DFT results

Q: What does optB88-vdW give for cubic CsCdCl3 (space group Pm-3m)?
A: The atomic volume is 30 Å^3/atom.
In experiments on it, the volume is 28.12 Å³/atom (diffraction).

Q: What does HSE06@PBE give for SnGeSi6 (space group P-42m, No. 111) (uniaxial strain ε = +2.25% along [110])?
A: The theoretical bandgap energy is 0.6 eV.

Task: estimate the r2SCAN meta-GGA result for the strontium zirconium hafnium oxide Sr2ZrHfO6 (space group Fm-3m, No. 225).
Answer: calculated density 6.385 g/cc and a-axis lattice constant 8.256 Å

Q: What does GGA-PBEsol give for Ni9Al2Ge (space group P4/mmm) (remark: without LO-TO splitting)?
A: The highest-frequency Γ mode without LO–TO splitting is 341 cm⁻¹.

Q: What does rSCAN give for the indium aluminum gallium arsenide In2AlGaAs4 (space group Pm, No. 6) (under biaxial strain of +1.5% in the (010) plane) (remark: doubtful: the gap is so narrow that the bands may be crossed or inverted)?
A: The theoretical bandgap energy is 0.1 eV.

Task: estimate the GGA-PBEsol result for an ultrathin sheet of W3S4Se2 (isotropic in-plane strain of +3%) (remark: doubtful).
Answer: ionization potential 5.2 eV

Q: What does GGA-PBEsol give for the indium gallium oxide In3GaO6 (space group R3, No. 146) (under biaxial strain of -3% in the (0001) plane)?
A: The a-axis lattice constant is 5.231 Å, the unit-cell parameter c is 14.68 Å, the calculated density is 7.309 g/cc, the mean NN distance is 2.024 Å, the shortest bond length from In to its first coordination sphere is 2.085 Å and the largest In–ligand distance in the first coordination shell is 2.252 Å.

Task: estimate the AM05 result for the hafnium niobium nitride HfNb2N3 (space group P4/mmm, No. 123).
Answer: enthalpy of formation -1.5 eV atom⁻¹

Task: estimate the GGA-PBE result for the rubidium lithium magnesium fluoride RbLiMgF4 (space group P4/mmm, No. 123) (at 8 GPa).
Answer: conduction-band effective mass 0.58 m₀

Task: estimate the GGA-PBE result for an ultrathin sheet of tin platinum selenide SnPtSe4 (isotropic in-plane strain of -3%).
Answer: energy difference ΔE with respect to the unstrained lattice 20.45 meV per atom and average in-plane stress σ2D (+ tensile, − compressive) -2.736 N/m

Task: estimate the LAK result for AlGa3Sb3As (space group R3m, No. 160) (remark: doubtful).
Answer: DOS near EF (about ±0.2 eV) 0.009 states/eV per atom

Task: estimate the GGA-PBEsol result for the indium aluminum antimonide InAlSb2 (space group Pmn2_1, No. 31).
Answer: atomic volume 32 Å^3/atom

Q: What does GGA-PBEsol give for the hafnium zirconium niobium nitride HfZr2NbN4 (space group R3m, No. 160) (uniaxial strain ε = +0.75% along [0001])?
A: The a-axis lattice constant is 3.173 Å, the unit-cell parameter c is 31.32 Å, the calculated density is 9.303 g/cc, the mean NN distance is 2.235 Å, the shortest bond length from Nb to its first coordination sphere is 2.216 Å and the largest Nb–ligand distance in the first coordination shell is 2.244 Å.

Q: What does GGA-PBEsol give for GaAgSeTe (space group P3m1, No. 156) (uniaxial strain ε = -1.6% along [0001]) (remark: doubtful)?
A: The energy difference ΔE with respect to the unstrained lattice is 0.983 meV per atom.

Task: estimate the PBE+D3(BJ) result for Al4Ga4P7As (space group P3m1, No. 156) (ε = +1% along [0001], all other strain components zero).
Answer: conduction-band effective mass 0.31 m₀

Task: estimate the GGA-PBE result for the magnesium zinc oxide MgZnO2 (space group P-4m2, No. 115) (shear strain of +4.5% between the [100] and [001] directions).
Answer: energy difference ΔE with respect to the unstrained lattice 5.503 meV per atom and τ_shear 3.202 GPa